Within LAK, Cd3PbS3Se (P4/mmm) is found to have a DOS near EF (about ±0.2 eV) of 0.085 states/eV per atom. Within HSE06+D3, Sb2STe2 (P2/m, monoclinic) (uniaxial [010] strain of +2%) is found to have a strong-absorption onset (α = 10 μm⁻¹) of 1.194 eV, a reflectivity at 589 nm of 56.71 %, a refractive index at a wavelength of 589 nm of 5.249, an optical extinction coefficient at a wavelength of 589 nm of 3.074, a refractive index at a wavelength of 193 nm of 1.091 and an optical extinction coefficient at a wavelength of 193 nm of 1.746. Within MACE-MPA-0 (machine-learned potential), BaErP2O8 (P-3m1, trigonal) is found to have a Hill shear modulus of 23.29 GPa, an E_Hill of 62.13 GPa, an elastic stiffness constant C11 of 100.8 GPa, an elastic stiffness constant C12 of 51.00 GPa, an elastic stiffness constant C13 of 38.64 GPa and an elastic stiffness constant C33 of 103.7 GPa. Co4Cu5Ni (P2/m) (+0.8% uniaxial strain along [100]) was studied in r2SCAN meta-GGA, where its distance from copper to the furthest atom in its first coordination sphere equals 2.574 Å and its average transverse strain equals -0.224 %. TiFe3Al2 (P4/mmm, tetragonal) (under biaxial strain of -3.6% in the (001) plane, other dimensions fixed) was studied in MN15-L, where its net magnetic moment μ equals 0.34 μB/atom. Within r2SCAN+rVV10, ordered Zr0.5Ti0.5O2 (P-421m, tetragonal) (uniaxial [001] strain of +2%) (remark: doubtful) is found to have an electron band mass of 5.96 m0. Within GW (G0W0 from r2SCAN), LiTaS3 (Pnma, orthorhombic) ((010)-plane biaxial strain: +2%) is found to have a theoretical energy gap of 1.78 eV. Al5As4Sb (I-4) was studied in GFN1-xTB (tight binding), where its elastic stiffness constant C44 equals 36.08 GPa, its polycrystalline Poisson's ratio ν (Hill average) equals 0.331, its Vickers hardness HV from an empirical formula equals 3.925 GPa, its vL (polycrystal) equals 4.986 km s⁻¹, its transverse acoustic velocity vT in polycrystalline form equals 2.507 km s⁻¹ and its Debye temperature derived from elastic moduli equals 297.2 K. CuCd2GaTe4 (Pmn21, orthorhombic) was studied in PET-OMat-S (machine-learned potential), where its Hill shear modulus equals 16.90 GPa, its E_Hill equals 44.53 GPa, its polycrystalline Poisson's ratio ν (Hill average) equals 0.317, its vL (polycrystal) equals 3.351 km s⁻¹, its transverse acoustic velocity vT in polycrystalline form equals 1.733 km s⁻¹ and its Debye temperature derived from elastic moduli equals 181.9 K. Within r2SCAN+SOC, Fe7AlN2 (P4/mmm, tetragonal) is found to have a DOS near EF (about ±0.2 eV) of 0.582 states/eV per atom, a maximum site-projected spin moment of 3.060 μ_B and a maximum on-site orbital magnetic moment (absolute value) of 0.073 μ_B. Au12Zn3Cu (Im-3m, cubic) ((001)-plane biaxial strain: +2.4%) was studied in DFT-LDA (remark: doubtful: the k-mesh, or the interpolation on it, may be too coarse), where its DOS near EF (about ±0.4 eV) equals 0.327 states/eV per atom. Within DFT (PBEsol), ordered Hg0.75Zn0.25Te (Amm2, orthorhombic) is found to have a compression modulus of 44 GPa. ordered In0.8Al0.2As0.4Sb0.6 (Imm2, orthorhombic) was studied in DFT (PBEsol), where its cell volume per atom equals 30.8 Å³ per atom. Within LAK, Mg4MnCd3S4Te4 (Cm) is found to have a maximum site-projected spin moment of 4.424 μ_B. Ti3W3C4 (P3m1) was studied in HSE06 hybrid DFT, where its theoretical energy gap equals 0.00 eV. β-HgS (F-43m, cubic) (+3.6% [110] uniaxial strain, lateral dimensions fixed) was studied in ωB97X, where its theoretical energy gap equals 4.42 eV. When HgS (F-43m) is measured, the optical gap is 0.54 eV (film, absorption edge from transmission and reflection). Within HLE17, Ag3SO4F (P-43m) is found to have a directional harmonic mean hole mass ⟨1/mh*⟩⁻¹ of 1.534 m0. Within DFT-LDA, ordered Pb2CdO2Br0.5Cl1.5 (P1, triclinic) is found to have a directional harmonic mean hole mass ⟨1/mh*⟩⁻¹ of 1.213 m0. Within SOGGA, HfNbCGe (P-3m1, trigonal) is found to have an enthalpy of formation of -0.79 eV atom⁻¹. Within SevenNet-l3i5 (machine-learned potential), D03 Ni3Sn is found to have a cell volume per atom of 13.0 Å³ per atom. In the lab, Ni3Sn (Fm-3m) shows a volume of 13.37 Å³/atom (diffraction). Within HSE06 hybrid DFT, NbP2 (C2/m, monoclinic) ((001)-plane biaxial strain: +3%) is found to have a strain energy per atom of 28.35 meV atom⁻¹ and a half-trace of the in-plane stress tensor (compression negative) of 8.753 GPa. PbVS3 (Cmc21, orthorhombic) was studied in r2SCAN meta-GGA, where its net magnetic moment μ equals 0.20 μB/atom. Ni2Ge (P-62m, hexagonal) (same cell size and shape as Pt2Ge) was studied in HISS+SOC, where its DOS near EF (about ±0.2 eV) equals 0.255 states/eV per atom. ordered TaW0.5Mo0.5Se4 (P-6m2, hexagonal) (uniaxial [11-20] strain of +0.8%) was studied in r2SCAN+D3(BJ), where its theoretical energy gap equals 0.00 eV. Within PET-OMat-S (machine-learned potential), AcLaTl2Te3Se (C2/m, monoclinic) ((001)-plane biaxial strain: -1%) is found to have a strain energy per atom of 1.070 meV atom⁻¹ and a half-trace of the in-plane stress tensor (compression negative) of -0.459 GPa. Y8C2BiSb3 (Amm2) was studied in r2SCAN+SOC, where its DOS near EF (about ±0.4 eV) equals 0.687 states/eV per atom. Within GW (G0W0 from PBE), zinc-blende CdSe is found to have a theoretical energy gap of 1.27 eV. Measurements on it find a band gap of 1.7 eV (sphalerite, 300 K, direct). Within DFT (PBEsol), Mg3Sb2O8 (Cmce, orthorhombic) is found to have a cell volume per atom of 12.0 Å³ per atom. Within r2SCAN meta-GGA, In2Ga5P5Sb2 (R3m) (at 1 GPa) is found to have a relative change in volume ΔV/V0 of -1.407 %. Within rSCAN, LiMnAs (P4/nmm) (+1% biaxial strain in the (100) plane) is found to have a theoretical energy gap of 0.52 eV. ordered MgS0.25Te0.75 (P3m1, trigonal) was studied in PET-OMat-S (machine-learned potential), where its cell volume per atom equals 31.4 Å³ per atom. Within SevenNet-0+D3(BJ) (machine-learned potential), MgSn3O4 (I4mm, tetragonal) is found to have a cell volume per atom of 17.7 Å³ per atom.